Benchmark for C6H14N8O2 (C2/c)

### Volume
| source | value | notes |
|---|---|---|
| r2SCAN+rVV10 | 8.62 Å³/atom | calculated |
| lab | 9.36 Å³/atom | 294 K, diffraction |